According to AM05, CoIr (space group R-3m) (1/1 superlattice) (remark: not the ground state) has a density of states within about 0.4 eV of the Fermi level of 1.344 states/eV per atom, a spin polarisation near the Fermi level of -19.79 % and a largest spin moment on one atom of 1.707 μB.
At the TPSS level, ZrSi2CGe2 (space group Imm2) (remark: doubtful) shows a density of states within about 0.4 eV of the Fermi level of 0.394 states/eV per atom.
According to GGA-PBE, VWSi2C4 (space group P3m1) (2/2 superlattice) has a density of states within about 0.4 eV of the Fermi level of 0.485 states/eV per atom.
At the GGA-PBEsol level, HfZrTi2Ge4 (space group P2/m) (2/2 superlattice) shows a density of states within about 0.4 eV of the Fermi level of 0.535 states/eV per atom.
According to GGA-PBEsol, In2MnAlO6 (space group P-6m2) (1/1 superlattice) has a density of states within about 0.4 eV of the Fermi level of 0.088 states/eV per atom, a spin polarisation near the Fermi level of -13.69 % and a largest spin moment on one atom of 3.305 μB.
According to GGA-PBEsol, Mn2Fe2CoNi (space group P4mm) (2/2 superlattice) has a density of states within about 0.4 eV of the Fermi level of 1.219 states/eV per atom, a spin polarisation near the Fermi level of 1.97 % and a largest spin moment on one atom of 3.043 μB.
At the GGA-PBEsol level, RuPd (space group R-3m) (1 + 1 superlattice) shows a density of states within about 0.4 eV of the Fermi level of 1.310 states/eV per atom.
At the GGA-PBEsol level, hcp Al shows a density of states within about 0.4 eV of the Fermi level of 0.420 states/eV per atom, a Drude plasma energy (mean over directions) of 12.78 eV, a Drude plasma energy (in the basal plane) of 12.46 eV, a Drude plasma energy (along c) of 13.39 eV, a resistivity times mean free path, ρλ (mean over directions) of 4.748 10⁻¹⁶ Ω m² and a resistivity times mean free path, ρλ (in the basal plane) of 4.974 10⁻¹⁶ Ω m². Experiment gives Al (Fm-3m) a plasma energy of 15 eV, a plasma energy of 12.5 eV (Drude fit to optical data), a plasma energy of 14.8 eV and a product of resistivity and mean free path of 7.6 10⁻¹⁶ Ω m² (single crystal, by Fuchs' model, residual resistivity against thickness).
According to GGA-PBE, NiPtPd2Si4 (space group Pm) (1/1 superlattice) has a density of states within about 0.4 eV of the Fermi level of 0.284 states/eV per atom.
At the r²SCAN level, ZrTiTa2W2 (space group Pmma) (1/1 superlattice) shows a density of states within about 0.4 eV of the Fermi level of 0.697 states/eV per atom.
According to AM05, TaInSeS (space group Pmm2) (3/3 superlattice) has a density of states within about 0.4 eV of the Fermi level of 0.382 states/eV per atom.
According to GGA-PBEsol, TaMo (space group P4/mmm) (3/3 superlattice) has a density of states within about 0.4 eV of the Fermi level of 0.652 states/eV per atom, a Drude plasma energy (mean over directions) of 6.878 eV, a Drude plasma energy (in the basal plane) of 7.351 eV, a Drude plasma energy (along c) of 5.817 eV, a resistivity times mean free path, ρλ (mean over directions) of 7.765 10⁻¹⁶ Ω m² and a resistivity times mean free path, ρλ (in the basal plane) of 6.804 10⁻¹⁶ Ω m².
At the LDA level, V (space group Im-3m) shows a density of states within about 0.4 eV of the Fermi level of 1.623 states/eV per atom.
At the GGA-PBE level, Al2AsP (space group Pmmn) (4/4 superlattice) shows a density of states within about 0.4 eV of the Fermi level of 0.310 states/eV per atom.
According to LDA, rock-salt AlAs (space group Fm-3m) has a density of states within about 0.4 eV of the Fermi level of 0.364 states/eV per atom.
According to GGA-PBEsol, Fe2Pt4CuNi (space group P4/mmm) (1/1 superlattice) (remark: not the ground state) has a density of states within about 0.4 eV of the Fermi level of 0.887 states/eV per atom, a spin polarisation near the Fermi level of -50.89 % and a largest spin moment on one atom of 3.242 μB.